DFT results

## AgAlSc3 (Cmcm, orthorhombic)
r2SCAN meta-GGA results
average volume per atom: 21.0 Å^3/atom

## CaCuZn6 (P4/mmm)
r2SCAN meta-GGA results
average volume per atom: 17.3 Å^3/atom

## Ho3Ga5O12 garnet
r2SCAN meta-GGA results
average volume per atom: 11.4 Å^3/atom
experiment: volume 11.60 Å³/atom (300 K, diffraction)

## BKSe3 (Cc, monoclinic)
r2SCAN+rVV10 results
average volume per atom: 24.9 Å^3/atom

## AsAu3Ba2 (Fmmm, orthorhombic)
r2SCAN meta-GGA results
average volume per atom: 28.1 Å^3/atom

## AcCs3O8V2 (P-3m1, trigonal)
r2SCAN meta-GGA results
average volume per atom: 20.8 Å^3/atom

## LaCe2UO8 (Pmmm)
r2SCAN+U results
average volume per atom: 13.7 Å^3/atom

## GaNi12Si3 (P4/mmm, tetragonal)
r2SCAN meta-GGA results
average volume per atom: 10.6 Å^3/atom

## B3IrNb (Cmcm, orthorhombic)
r2SCAN meta-GGA results
average volume per atom: 9.6 Å^3/atom

## BrCl2Cs5O (Immm, orthorhombic)
r2SCAN+rVV10 results
average volume per atom: 40.4 Å^3/atom

## C20H12Ag2O4 (C2/c, monoclinic)
r2SCAN+rVV10 results
average volume per atom: 10.2 Å^3/atom

## AlMgS4Y (Imma, orthorhombic)
r2SCAN meta-GGA results
average volume per atom: 21.5 Å^3/atom